Calculated properties

Calculations on Cs$_{2}$CoSeSF (Cm, #8) with PET-OMat-S+D3(BJ) (machine-learned potential) yield a frequency of the lowest Γ-point optical mode (negative values denote imaginary frequencies) of 47.10 1/cm. Calculations on 2H-MoSSe with r²SCAN+rVV10 yield a formation energy from the elements of -0.6 eV atom⁻¹. Calculations on ordered HfTe$_{0.5}$Se$_{0.5}$ (P$\bar{6}$m2, #187) with BEEF-vdW yield a formation energy from the elements of -0.7 eV atom⁻¹. With AM05, we obtain for ordered Hf$_{0.25}$Ti$_{0.75}$O$_{2}$ (Immm, #71) (+1.6% [100] uniaxial strain) a calculated E$_{g}$^dir of 2.113 eV. With HSE06+D3, we obtain for C$_{4}$Br$_{2}$F$_{6}$Te (C2/c, #15) (P = 6 GPa) a longest F–neighbour distance in the first coordination sphere of 1.334 Å and a relative volume change of -25.86 %. With GGA-PBEsol, we obtain for CrMn$_{3}$P$_{4}$ (Pm, #6) an a-axis length of 5.239 Å, a length of lattice vector b of 2.957 Å, a lattice constant c of 5.868 Å, a theoretical density of 6.224 g/cm^3, a mean nearest-neighbour distance of 2.258 Å and an interaxial angle β in the conventional cell of 90.05 degrees. With revTPSS, we obtain for Zr$_{3}$CrSe$_{6}$ (R$\bar{3}$, #148) (remark: doubtful: it includes the strain energy of another functional's geometry) a formation energy from the elements of -1.2 eV atom⁻¹. Calculations on BaSrZn2Sn2 (P-3m1) (-1.6% biaxial strain in the (0001) plane) with r²SCAN yield an a-axis length of 4.581 Å, a lattice constant c of 9.696 Å, a theoretical density of 5.590 g/cm^3, a mean nearest-neighbour distance of 2.953 Å, a shortest center-to-vertex distance in the Zn coordination polyhedron of 2.645 Å and a longest Zn–neighbour distance in the first coordination sphere of 2.645 Å. Calculations on PdAgZnAl (F$\bar{4}$3m, #216) with r²SCAN+SOC yield an electronic DOS in a window of about ±0.2 eV centered on the Fermi energy of 0.262 states/eV per atom and a Fermi velocity averaged over the Fermi surface of 12.68 10⁵ m/s. Calculations on Bi$_{2}$GeTe$_{4}$ (I$\bar{4}$m2, #119) with r²SCAN yield a volume of 34 Å³/atom. Experimentally, Bi2GeTe4 (R-3m) has a volume of 29.61 Å³/atom (diffraction). With rVV10, we obtain for HfZr$_{2}$VTe$_{8}$ (P2/m, #10) (remark: without LO-TO splitting) a highest-frequency Γ mode without LO–TO splitting of 214 1/cm. With PET-MAD-S 1.6 (machine-learned potential), we obtain for Sr$_{2}$Zn$_{3}$Ga$_{4}$Pb (P$\bar{4}$m2, #115) a volume of 22 Å³/atom. Calculations on La$_{2}$YBiTe$_{2}$ (Imm2, #44) with GGA-PBEsol yield a volume of 32 Å³/atom. Calculations on SnAl$_{2}$C (R$\bar{3}$m, #166) with GGA-PBEsol (remark: without LO-TO splitting) yield a highest-frequency Γ mode without LO–TO splitting of 555 1/cm. Calculations on ReSSe (Cm) with rev-vdW-DF2 yield an electronic DOS in a window of about ±0.2 eV centered on the Fermi energy of 0.441 states/eV per atom, an isotropic shear modulus μ (Hill approximation) of 26.68 GPa, an isotropic Young's modulus in the Voigt–Reuss–Hill (VRH) scheme of 67.91 GPa and a Poisson's ratio (Hill) of 0.273. Calculations on ordered Si$_{0.25}$Ge$_{0.75}$ (P3m1, #156) ((0001) in-plane biaxial strain of +3%) with PET-MAD-S 1.6 (machine-learned potential) yield a volume of 23 Å³/atom.